DFT results

| Formula | Symmetry | Case | Functional | Remark | Result | experiment |
|---|---|---|---|---|---|---|
| orthorhombic HfTiNi₆ | #65 | - | SevenNet-0 (machine-learned potential) | without LO-TO splitting | highest-frequency Γ mode without LO–TO splitting 261 cm⁻¹ | - |
| Rb2ZrClI3Br2 | Cm | - | r2SCAN meta-GGA | - | cell parameter a 10.61 angstrom; lattice parameter b 11.71 angstrom; length of lattice vector c 7.696 angstrom; crystallographic density Dx 3.947 g/cm^3; average nearest-neighbor distance 2.862 angstrom; β angle of the conventional unit cell 132.5 deg | - |
| tetragonal Sr₄CaO₅ | #87 | - | r²SCAN+D3(BJ) | - | hole effective mass (harmonic mean over directions) 0.901 m₀ | - |
| triclinic Mg₃Hf₂Zr₄In₃ | #2 | - | PET-OMAD-S (machine-learned potential) | - | bulk modulus 82 GPa | - |
| orthorhombic BaCaCdSe₃ | #63 | - | SevenNet-l3i5 (machine-learned potential) | - | mean atomic volume 29.9 A^3/atom | - |
| tetragonal CdZn₄S₄Se | #119 | - | GGA-PBEsol | - | E_form -0.75 eV per atom | - |
| CaCu2SiS4 | I-42m | +1.6% uniaxial strain along [100], other dimensions held | SevenNet-l3i5 (machine-learned potential) | - | strain energy per atom 1.530 meV/atom; uniaxial stress (+ tensile, − compressive) 1.531 GPa | - |
| hexagonal SrCo₃AlGa | #194 | - | vdW-DF-cx | - | N(E) within ~0.4 eV of EF 1.208 states/eV per atom; spin polarization near EF -51.31 %; maximum local spin moment 0.694 μ_B | - |
| AgMgCuSe2 | P2/c | - | r2SCAN meta-GGA | - | mean atomic volume 22.3 A^3/atom | - |
| tetragonal LaMn₂AlGaC | #99 | - | MACE-MPA-0 (machine-learned potential) | - | largest normal-mode wavenumber at the simulation cell's Brillouin-zone center 511.7 cm⁻¹; E_mix (ref. LaMn₂Al₂C and LaMn₂Ga₂C, both P4/mmm) -2.404 meV/atom | - |
| Na3Cu2AuC6 | C2/m | - | B3LYP | - | Hill shear modulus 20.59 GPa; E_VRH 52.81 GPa; largest normal-mode wavenumber at the simulation cell's Brillouin-zone center 2044 cm⁻¹; polycrystalline Poisson's ratio ν (Hill average) 0.282; longitudinal sound velocity vl (polycrystalline) 4.433 km/s; polycrystalline shear wave velocity 2.441 km/s | - |
| orthorhombic NbRuMo₄ | #35 | - | SevenNet-l3i5 (machine-learned potential) | - | mean atomic volume 16.0 A^3/atom | - |
| cubic Mg₂PbO₄ | #227 | - | HSE06 hybrid DFT | - | lowest ω_opt(Γ) (< 0 if imaginary) 109.3 cm⁻¹ | - |
| trigonal TaSnS₃Te | #156 | - | rVV10 | - | mean atomic volume 23.9 A^3/atom | - |
| cubic Cs₂NaAlF₆ | - | biaxially strained by -2% in the (001) plane | GGA-PBEsol | without LO-TO splitting | highest-frequency Γ mode without LO–TO splitting 529 cm⁻¹ | - |
| tetragonal Zr₅Ga | #123 | - | MACE-MPA-0 (machine-learned potential) | without LO-TO splitting | highest-frequency Γ mode without LO–TO splitting 162 cm⁻¹ | - |
| tetragonal PtCuAl₆ | #123 | - | MACE-MPA-0 (machine-learned potential) | - | lowest ω_opt(Γ) (< 0 if imaginary) 54.39 cm⁻¹ | - |
| rhombohedral InAl₃P₂Sb₂ | #160 | - | HSE06 hybrid DFT | - | lowest ω_opt(Γ) (< 0 if imaginary) 45.70 cm⁻¹ | - |
| tetragonal Cs₂Mg₂PAs | #99 | - | LAK | - | E_form -0.74 eV per atom | - |
| tetragonal SrCuPb | #109 | fixed SrCuGe cell | HSE06 hybrid DFT | - | N(E) within ~0.2 eV of EF 0.357 states/eV per atom | - |
| monoclinic K₂S₂O₅ | #11 | - | SOGGA | - | mean atomic volume 17.6 A^3/atom | volume 17.50 Å³/atom (diffraction) |
| C15 NbCo₂ | - | biaxially strained by +1% in the (001) plane | HSE06 hybrid DFT | - | theoretical band gap Eg 0.00 eV | unstrained NbCo2 (MgCu2 type, Fd-3m): band gap 0 eV (a metal, no gap) |
| orthorhombic TiVSi₂ | #71 | - | OFR2 | doubtful: it includes the strain energy of another functional's geometry | E_form -0.40 eV per atom | - |
| monoclinic Ba₃In₂As₄ | #12 | - | GGA-PBEsol | without LO-TO splitting | highest-frequency Γ mode without LO–TO splitting 188 cm⁻¹ | - |